DFT results

compound; space group; system; theory; V/N [Å³ per atom]; experiment
PdPtSi₂; Pmn2₁; under uniaxial strain of -2% in the [100] direction; PET-MAD-S 1.6 (machine-learned potential); 14.8; -
B2 YZn; Pm-3m; at 4 GPa; PBE; 21.6; YZn (Pm-3m) at ambient pressure: volume 22.90 Å³/atom (diffraction)